{"formula": "Fe7InCN", "sg": "P4/nmm, tetragonal", "xc": "hybrid DFT (HSE06)", "calculated band gap [eV]": 0.00}
{"formula": "ordered Ge0.5Si0.5C", "sg": "R3m, rhombohedral", "case": "under 4.5 GPa pressure", "xc": "hybrid DFT (HSE06)", "calculated band gap [eV]": 0.00}
{"formula": "RbBaTeF", "sg": "P4/nmm", "xc": "RS-DDH", "calculated band gap [eV]": 3.13}
{"formula": "GeTe3", "sg": "P4/mmm, tetragonal", "xc": "hybrid DFT (HSE06)", "calculated band gap [eV]": 0.00}
{"formula": "Zr3TaIn2C2", "sg": "P3m1", "xc": "AM05", "calculated band gap [eV]": 0.00}
{"formula": "double perovskite Ba2ScTaO6", "sg": "Fm-3m, cubic", "xc": "DD-r2SCANH", "calculated band gap [eV]": 5.34, "observed": "band gap = 4.66 eV (powder, diffuse reflectance)"}
{"formula": "Eu4Sb2O", "sg": "I4/mmm, tetragonal", "xc": "HSEsol", "calculated band gap [eV]": 0.00}
{"formula": "triiron silicide", "sg": "Fm-3m, cubic", "case": "uniaxial ε_[111] = -4.5%, ε⊥ = 0", "xc": "DFT-PBEsol", "calculated band gap [eV]": 0.00, "observed": "unstrained Fe3Si (Fm-3m): band gap = 0 eV (metallic, no gap)"}
{"formula": "Sc6Co3AsP2", "sg": "C2, monoclinic", "case": "under 7.5 GPa pressure", "xc": "BEEF-vdW", "calculated band gap [eV]": 0.00}
{"formula": "CuAu-ordered GaP0.5As0.5", "case": "(001) biaxial strain, ε∥ = +2%, ε⊥ = 0", "xc": "HSE06@PBE", "calculated band gap [eV]": 1.54, "observed": "unstrained GaP0.5As0.5 (alloy, F-43m): band gap = 2.05 eV"}
{"formula": "CsCrS2", "sg": "Immm, orthorhombic", "case": "AFM, alternating (100) planes", "xc": "DFT (r2SCAN)", "calculated band gap [eV]": 0.61}
{"formula": "HBr phase III", "sg": "Cmc21", "xc": "HSE06@PBE", "calculated band gap [eV]": 5.87}
{"formula": "MnGaSbS", "sg": "R3m, rhombohedral", "xc": "PBEsol+SOC", "remark": "not the ground state", "calculated band gap [eV]": 0.00}
{"formula": "AgZnNbO4", "sg": "I-4, tetragonal", "case": "(001) biaxial strain, ε = -1.5%", "xc": "hybrid DFT (HSE06)", "calculated band gap [eV]": 3.74}
{"formula": "dimanganese boride", "sg": "I4/mcm, tetragonal", "xc": "BEEF-vdW", "calculated band gap [eV]": 0.00, "observed": "Mn2B (phase not stated): band gap = 0 eV (a metal, no gap)"}
{"formula": "Tl2Sc2As2O", "sg": "I4/mmm", "xc": "hybrid DFT (HSE06)", "calculated band gap [eV]": 0.00}
{"formula": "AlGaPbBr6", "sg": "R3, rhombohedral", "xc": "rev-vdW-DF2", "calculated band gap [eV]": 2.58}
{"formula": "ordered Sn0.5Ge0.5Se", "sg": "R-3m, rhombohedral", "case": "+1% uniaxial strain parallel to [11-20]", "xc": "mBEEF", "calculated band gap [eV]": 0.00}
{"formula": "germanium monoxide", "sg": "Cmc21, orthorhombic", "xc": "DFT (LDA)", "calculated band gap [eV]": 1.72}
{"formula": "CuAlSeTe", "sg": "R3m", "xc": "hybrid DFT (HSE06)", "calculated band gap [eV]": 0.00}
{"formula": "Sc4P2SbAsO16", "sg": "Immm, orthorhombic", "xc": "CAM-B3LYP", "calculated band gap [eV]": 5.96}
{"formula": "Sr3Y2MoO9", "sg": "P-3m1, trigonal", "xc": "DFT-PBEsol", "calculated band gap [eV]": 1.79}
{"formula": "LuNiPb", "sg": "P63mc, hexagonal", "case": "under 4 GPa pressure", "xc": "TM", "calculated band gap [eV]": 0.00}
{"formula": "Hf5Te4", "sg": "I4/m, tetragonal", "case": "(001) biaxial strain, ε = +1%", "xc": "DFT (LDA)", "calculated band gap [eV]": 0.00}
{"formula": "Mn3NP", "sg": "Cmcm, orthorhombic", "case": "ferromagnetic order", "xc": "DFT-PBEsol", "calculated band gap [eV]": 0.00}
{"formula": "Sr3Ga3Ge2TaO14", "sg": "P321, trigonal", "case": "(0001) biaxial strain, ε = +3%", "xc": "WC", "calculated band gap [eV]": 3.34}
{"formula": "RuGe", "sg": "P63/mmc, hexagonal", "case": "starting from the wurtzite structure", "xc": "vdW-DF3-opt2", "calculated band gap [eV]": 0.00, "observed": "RuGe (B20 cubic, P213): band gap = 0.15 eV (ceramic, electrical resistivity)"}
{"formula": "FePd7", "sg": "Fm-3m, cubic", "case": "(110) biaxial strain, ε = +2.25%", "xc": "DFT-PBEsol", "calculated band gap [eV]": 0.00}
{"formula": "SiP4Se7", "sg": "P-3m1, trigonal", "xc": "DFT (LDA)", "calculated band gap [eV]": 0.00}
{"formula": "Al3B3N3SbP2", "sg": "P31m, trigonal", "case": "(0001) biaxial strain, ε = +1.5%", "xc": "SCAN", "calculated band gap [eV]": 0.85}
{"formula": "Sr2Ca2SbBiO", "sg": "I4mm, tetragonal", "xc": "hybrid DFT (HSE06)", "calculated band gap [eV]": 1.41}
{"formula": "AgLiWO4", "sg": "C2, monoclinic", "case": "ordered I-4 structure", "xc": "CAM-B3LYP", "calculated band gap [eV]": 7.49}